Simulation summary

| Crystal | Space group | Functional | B0 [GPa] | expt. |
|---|---|---|---|---|
| rhombohedral TiCaO3 | R-3 | r2SCAN+U | 151 | TiCaO3 (orthorhombic perovskite, Pnma): bulk modulus = 170.9 GPa (single crystal, single-crystal XRD equation of state) |